Calculated properties

compound  space group  case  method  remark  result  lab value
Sr3Pt4Al4  I-42m  Ge_Al defect, 1 in 12  r2SCAN  -  a-axis lattice constant 7.847 angstrom; lattice parameter c 7.858 angstrom; ⟨d⟩ from the doped site to its 7 NNs 2.674 angstrom; atomic volume change ΔΩ/Ω0 -0.094 %  -
InBiTe  Pnma  Sb_Te defect, 25% Sb  r2SCAN  -  a-axis lattice constant 17.12 angstrom; b-axis lattice constant 4.376 angstrom; lattice parameter c 5.664 angstrom; ⟨d⟩ from the doped site to its 3 NNs 2.870 angstrom; atomic volume change ΔΩ/Ω0 -2.045 %  -
YB6  Pm-3m  Sc substituting for Y, 1 in 4  PBEsol  -  a-axis lattice constant 4.078 angstrom; ⟨d⟩ from the doped site to its 24 NNs 3.051 angstrom; atomic volume change ΔΩ/Ω0 0.184 %  -
ZrMo2O8  C2/c  Ta substituting for Zr, 1 in 4  r2SCAN  -  a-axis lattice constant 11.47 angstrom; b-axis lattice constant 7.848 angstrom; lattice parameter c 7.447 angstrom; ⟨d⟩ from the doped site to its 8 NNs 2.122 angstrom; atomic volume change ΔΩ/Ω0 -1.430 %  -
NaCa2AgBr6  R3  -  r2SCAN  -  a-axis lattice constant 7.275 angstrom; lattice parameter c 19.91 angstrom  -
BaCo2Si2  I4/mmm  Ga_Si defect, 1 in 10  r2SCAN  -  a-axis lattice constant 3.929 angstrom; lattice parameter c 12.17 angstrom; ⟨d⟩ from the doped site to its 4 NNs 2.336 angstrom; atomic volume change ΔΩ/Ω0 0.516 %  -
Cu2ZnSiSSe3  Cm  Al_Zn defect, 1 in 4  r2SCAN  -  a-axis lattice constant 7.691 angstrom; b-axis lattice constant 7.811 angstrom; lattice parameter c 6.644 angstrom; ⟨d⟩ from the doped site to its 4 NNs 2.390 angstrom; atomic volume change ΔΩ/Ω0 0.836 %  -
Ta5Ru3  P4/mmm  Hf_Ta defect (site 3 of 3), 1 in 20  r2SCAN  -  a-axis lattice constant 3.174 angstrom; lattice parameter c 13.02 angstrom; ⟨d⟩ from the doped site to its 14 NNs 2.988 angstrom; atomic volume change ΔΩ/Ω0 0.665 %  -
SrCu3Si2  P63/mmc  -  r2SCAN  -  a-axis lattice constant 4.030 angstrom; lattice parameter c 14.39 angstrom; calculated density 5.487 g/cm3; avg. NN distance rNN 2.528 angstrom; closest atom–atom distance 2.357 angstrom  -
Ti3GaCN  P-3m1  -  r2SCAN  -  a-axis lattice constant 3.049 angstrom; lattice parameter c 18.09 angstrom  -
Si2CGe  Pmc21  -  r2SCAN  -  a-axis lattice constant 3.440 angstrom; b-axis lattice constant 6.092 angstrom; lattice parameter c 5.724 angstrom; calculated density 3.899 g/cm3; avg. NN distance rNN 2.036 angstrom; mean interatomic distance between silicon and its 2 nearest neighbouring atoms 1.960 angstrom  -
CaIrFeGe2  I-4m2  -  r2SCAN  -  a-axis lattice constant 4.054 angstrom; lattice parameter c 10.70 angstrom  -
Bi2Sn3As6  Cm  Pb_Sn defect (site 3 of 3), 1 in 9  PBEsol  -  a-axis lattice constant 7.128 angstrom; b-axis lattice constant 4.115 angstrom; lattice parameter c 18.67 angstrom; ⟨d⟩ from the doped site to its 6 NNs 2.988 angstrom; atomic volume change ΔΩ/Ω0 0.577 %  -
FrK2F3  P-3m1  -  r2SCAN  -  a-axis lattice constant 3.967 angstrom; lattice parameter c 9.702 angstrom  -
SnGeO4  I41md  Sb_Ge defect, 16.7% Sb  r2SCAN  -  a-axis lattice constant 6.564 angstrom; lattice parameter c 6.164 angstrom; ⟨d⟩ from the doped site to its 6 NNs 2.021 angstrom; atomic volume change ΔΩ/Ω0 3.301 %  -
ZrRhPdAl  I-4m2  -  r2SCAN  -  a-axis lattice constant 4.176 angstrom; lattice parameter c 7.334 angstrom  -
CaMg2Au2  I4/mmm  -  r2SCAN  -  a-axis lattice constant 4.241 angstrom; lattice parameter c 12.36 angstrom  -
CaSnO3  R-3  Bi substituting for Ca, 1 in 8  r2SCAN  -  a-axis lattice constant 5.553 angstrom; lattice parameter c 15.29 angstrom; ⟨d⟩ from the doped site to its 6 NNs 2.411 angstrom; atomic volume change ΔΩ/Ω0 1.806 %  -
MgAlNO  Pca21  Ga_Al defect, 25% Ga  HSE06  -  a-axis lattice constant 5.543 angstrom; b-axis lattice constant 6.374 angstrom; lattice parameter c 5.094 angstrom; ⟨d⟩ from the doped site to its 4 NNs 1.929 angstrom; atomic volume change ΔΩ/Ω0 1.448 %  -
Zr3Ti5N8  F222  B_N defect (site 2 of 5), 1 in 16  r2SCAN  -  a-axis lattice constant 6.236 angstrom; b-axis lattice constant 6.236 angstrom; lattice parameter c 17.58 angstrom; ⟨d⟩ from the doped site to its 6 NNs 2.186 angstrom; atomic volume change ΔΩ/Ω0 1.070 %  -
LaPdIn4Ga2  P4/mmm  -  r2SCAN  -  a-axis lattice constant 4.598 angstrom; lattice parameter c 8.612 angstrom  -
Sc4RhPdGa2  R-3m  W_Sc defect (next to 4 Ga, 3 Pd and 1 Rh), 1 in 16  r2SCAN  -  a-axis lattice constant 4.604 angstrom; lattice parameter c 23.49 angstrom; ⟨d⟩ from the doped site to its 8 NNs 2.753 angstrom; atomic volume change ΔΩ/Ω0 -0.332 %  -
MgLa2SiO6  I4/m  -  HSE06  -  a-axis lattice constant 5.359 angstrom; lattice parameter c 7.636 angstrom; calculated density 6.455 g/cm3; avg. NN distance rNN 1.960 angstrom; closest atom–atom distance 1.789 angstrom  -
TaW7  R-3m  -  r2SCAN  -  a-axis lattice constant 9.002 angstrom; lattice parameter c 11.03 angstrom  -
SrCuInSe3  P21/m  -  HSE06  -  a-axis lattice constant 8.441 angstrom; b-axis lattice constant 4.090 angstrom; lattice parameter c 8.832 angstrom; calculated density 5.648 g/cm3; avg. NN distance rNN 2.668 angstrom; conventional-cell β 104.1 deg  -
GdCo2Si2  I4/mmm  -  PBEsol  -  a-axis lattice constant 3.839 angstrom; lattice parameter c 9.740 angstrom  a = 3.911, c = 9.803 Å (tetragonal ThCr2Si2 type, powder X-ray diffraction)
Ag3CuZn12  P4/mmm  Hg_Ag defect (site 2 of 2), 16.7% Hg  r2SCAN  doubtful: the k-mesh, or the interpolation on it, may be too coarse  a-axis lattice constant 3.852 angstrom; lattice parameter c 15.72 angstrom  -
Li6Nb2O7  P-1  P_O defect (site 3 of 4), 3.57% P  r2SCAN  -  a-axis lattice constant 5.262 angstrom; b-axis lattice constant 5.309 angstrom; lattice parameter c 6.084 angstrom; ⟨d⟩ from the doped site to its 6 NNs 2.357 angstrom; atomic volume change ΔΩ/Ω0 3.131 %  -
La2TaIr3Si4  P-4m2  -  r2SCAN  -  a-axis lattice constant 4.177 angstrom; lattice parameter c 10.49 angstrom  -
YbAgBi  P63mc  As substituting for Bi, 1 in 12  r2SCAN  -  a-axis lattice constant 4.808 angstrom; lattice parameter c 7.702 angstrom; ⟨d⟩ from the doped site to its 10 NNs 3.117 angstrom; atomic volume change ΔΩ/Ω0 -1.395 %  -
Mg4AuSn  R-3m  Mn_Mg defect (10-fold site), 1 in 16  r2SCAN  -  a-axis lattice constant 4.633 angstrom; lattice parameter c 22.83 angstrom; ⟨d⟩ from the doped site to its 10 NNs 3.038 angstrom; atomic volume change ΔΩ/Ω0 -0.837 %  -
vacancy-ordered double perovskite cesium tellurium iodide  -  -  r2SCAN  -  a-axis lattice constant 11.90 angstrom  a = 11.691 Å (single crystal, 293 K, single-crystal X-ray diffraction)